Simulation summary

[DFT-HSE06] CdHg2Zn2Se5 (space group R3m): energy of formation = -0.60 eV/atom
[OFR2] monoclinic Sb2As2Te3 (space group Pm, #6): density of states within about 0.4 eV of the Fermi level = 0.174 states/eV per atom
[DFT-PBEsol] tetragonal Mn6C2O (space group P4_2/mnm, #136): calculated band gap = 0.00 eV
[DFT-PBEsol] tetragonal WCrIr6 (space group P4/mmm, #123): energy of formation = -0.27 eV/atom
[DFT-PBEsol] rhombohedral Zr2SnB (space group R-3m, #166): volume = 18.8 Å³/atom
[PET-OMat-S (machine-learned potential)] monoclinic Hg4Sn4S2Te5Se (space group P2/m, #10) (remark: without LO-TO splitting): top optical phonon = 158 cm-1
[r²SCAN+D3(BJ)] monoclinic BaAs2H8 (space group C2/m, #12): energy of formation = 0.00 eV/atom
[DFT-PBEsol] V6WPd (space group Cmmm): density of states within about 0.4 eV of the Fermi level = 0.887 states/eV per atom, energy relative to the I4/mmm order = -25.57 meV/atom
[SevenNet-l3i5 (machine-learned potential)] orthorhombic cobalt diboride (CoB2) (space group Pmmn, #59) (remark: doubtful: it relaxed to a cell whose proportions differ from the given one's by over 8%): volume = 7.7 Å³/atom
[SevenNet-0 (machine-learned potential)] Sc4MgZnGa2 (space group P4/mmm): lowest optical phonon at the zone centre (negative if imaginary) = 52.80 cm⁻¹
[DFT-PBEsol] rock-salt cadmium(II) telluride (space group Fm-3m, #225), +0.75% biaxial strain in the (110) plane: density of states within about 0.2 eV of the Fermi level = 0.474 states/eV per atom, mean Fermi velocity = 5.820 10⁵ m/s, energy relative to the unstrained cell = 0.618 meV/atom, mean in-plane stress, positive in tension = 0.591 GPa
[AM05] CuNbO3 (space group C2/m), +1.5% uniaxial strain along [001], other dimensions held: calculated band gap = 1.15 eV; vs observed: unstrained CuNbO3 (C2/m): optical gap = 2.0 eV (at an unstated temperature)
[PET-OMat-S (machine-learned potential)] tetragonal ferric antimonate (FeSbO4) (space group I4_1md, #109), -1.2% biaxial strain in the (001) plane: volume = 11.3 Å³/atom
[PET-MAD-S 1.6 (machine-learned potential)] cubic TaW2Ag (space group Fm-3m, #225): lowest optical phonon at the zone centre (negative if imaginary) = 88.77 cm⁻¹
[DFT-PBEsol] trigonal In2AlSbAs2 (space group P-3m1, #164): energy of formation = -0.08 eV/atom
[optB88-vdW] HfPd2In (space group P4/mmm), +1.6% biaxial strain in the (001) plane: density of states within about 0.2 eV of the Fermi level = 0.527 states/eV per atom, mean Fermi velocity = 4.042 10⁵ m/s, energy relative to the unstrained cell = 4.619 meV/atom, mean in-plane stress, positive in tension = 2.448 GPa